Simulation summary

Formula	Space group	System	Method	Shear modulus [GPa]	E-modulus [GPa]	experiment
WMo4N3	P-6m2	-	r2SCAN	102	279	-
ZrGeTe4	Cmc21	-	r2SCAN+rVV10	20	49	-
UBN	Cmcm	non-spin-polarized	r2SCAN	155	383	-
Ca3Ni2Cu2Si4	Immm	-	r2SCAN	46	117	-
MoPO4	Cmcm	-	r2SCAN+U	59	151	-
cubic BaZrO3	Pm-3m	-	r2SCAN	100.6	250	shear modulus 97.2 GPa (polycrystal, 96% dense, 298 K), Young's modulus 240.5 GPa (polycrystal, 96% dense, 298 K)
L12 Pt3Ga	-	-	PBE	79.8	213	-
Li2ZrF6	P-31m	-	r2SCAN	41.4	103	-
Rh2Pt3In6	P4/mmm	-	PBE	19.1	55	-
La2AsH3	P-3m1	-	r2SCAN	42.7	107	-
DyNiB4	Imma	-	PBE	120	295	-
CoBO3	P21/c	-	r2SCAN	173	427	-
Th2O2NH	P-4m2	-	r2SCAN	90	230	-
AgBiOS	P4/nmm	-	r2SCAN+rVV10	38	101	-
BaMgZnP2	P-3m1	-	r2SCAN	42	101	-
Hf2CuSb3	P-4m2	-	r2SCAN	50	129	-
Sr2NI	R-3m	-	r2SCAN	28.1	70	-
YIn2	P63/mmc	-	r2SCAN	30	78	-
WBe3B2	P6/mmm	-	r2SCAN	159	388	-
TiTa2VC4	I4/mmm	-	r2SCAN	226	542	-
Nb2ReIr	Fm-3m	-	r2SCAN	45	127	-
Li2IrSn2	I41/amd	-	r2SCAN	29	76	-
antifluorite lithium sulfide	-	-	PBE	33	78	-
MgTlBi	Pnma	-	r2SCAN+rVV10	15	39.3	-